Measurements on Ni2Ge (Pnma) find a formation enthalpy of -26.3 kcal/mol, or -0.38 eV/atom (298 K). With PBEsol, we obtain for Ni2Ge (Pnma) an E$_f$ of -0.36 eV atom⁻¹.
With PET-OMAD-S (machine-learned potential), we obtain for Li4BaN2 (I41/amd) an E$_f$ of -0.46 eV atom⁻¹.
Calculations on In2Al5AsP6 (Cm) with LDA (remark: doubtful: it includes the strain energy of another functional's geometry) yield an E$_f$ of -0.49 eV atom⁻¹.
Calculations on Si$_3$C$_2$Ge (C2) with SevenNet-0 (machine-learned potential) yield an E$_f$ of 0.14 eV atom⁻¹.
Calculations on YVS6 (Pm) with PET-OMat-S (machine-learned potential) (remark: doubtful: it includes the strain energy of another functional's geometry) yield an E$_f$ of -0.82 eV atom⁻¹.
With PBE, we obtain for PtCoNi$_2$Al$_4$ (P4mm) an E$_f$ of -0.71 eV atom⁻¹.
Calculations on Na$_3$TaNb$_2$O$_9$ (P-3m1) with MACE-MPA-0 (machine-learned potential) yield an E$_f$ of -2.64 eV atom⁻¹.
Calculations on WMo$_2$Ni$_2$ (C2/m) with PET-OMat-S (machine-learned potential) yield an E$_f$ of 0.08 eV atom⁻¹.
Calculations on In$_3$Al$_2$P$_2$As$_3$ (R3m) with r2SCAN yield an E$_f$ of -0.48 eV atom⁻¹.
With PBE, we obtain for Ge3SnSi2N8 (Pm) an E$_f$ of -0.22 eV atom⁻¹.
Calculations on RbGdSe$_2$ (R-3m) with PBEsol yield an E$_f$ of -1.75 eV atom⁻¹.
Calculations on Ti$_3$Al$_8$ (C2/m) with PET-OMat-S (machine-learned potential) yield an E$_f$ of -0.34 eV atom⁻¹.
With SevenNet-l3i5 (machine-learned potential), we obtain for CoNiAl$_2$ (P4/mmm) an E$_f$ of -0.66 eV atom⁻¹.
Calculations on Ga$_2$NAs (P3m1) with PET-OMAD-S (machine-learned potential) yield an E$_f$ of -0.11 eV atom⁻¹.
With PET-MAD-S 1.6 (machine-learned potential), we obtain for SnPb3Ge4 (Amm2) an E$_f$ of 0.18 eV atom⁻¹.
As measured, CuInS2 (I-42d) has a formation enthalpy of -222 kJ/mol (give or take 0.034, from 902 to 1,110 K, by Knudsen-cell mass spectrometry). With PBE+D4, we obtain for chalcopyrite CuInS$_2$ (I-42d) (remark: doubtful: it includes the strain energy of another functional's geometry) an E$_f$ of -0.61 eV atom⁻¹.
Calculations on a sheet of ScSbSe2Te (R3m) (1 layer) with PBE (remark: doubtful: it includes the strain energy of another functional's geometry) yield an E$_f$ of -0.84 eV atom⁻¹.
Calculations on Sn$_2$CGe (R3m) with r2SCAN (remark: doubtful: it includes the strain energy of another functional's geometry) yield an E$_f$ of 0.65 eV atom⁻¹.
Calculations on Mg$_3$Se$_2$S (Cmc2$_1$) with PET-OMat-S (machine-learned potential) yield an E$_f$ of -1.31 eV atom⁻¹.
With PBE, we obtain for CrIrCoPb (F-43m) an E$_f$ of 0.37 eV atom⁻¹.
Calculations on CdMg2ZnO4 (Pm) with PBEsol yield an E$_f$ of -1.96 eV atom⁻¹.
As measured, MgSe (Fm-3m) has a formation enthalpy of -272 kJ/mol (NaCl type (B1), 298 K). With r2SCAN, we obtain for B1 MgSe an E$_f$ of -1.46 eV atom⁻¹.
Calculations on Al$_4$PAs$_3$ (Amm2) with LDA yield an E$_f$ of -0.53 eV atom⁻¹.
Calculations on ScMnO3 (P63cm) with PBEsol yield an E$_f$ of -2.69 eV atom⁻¹.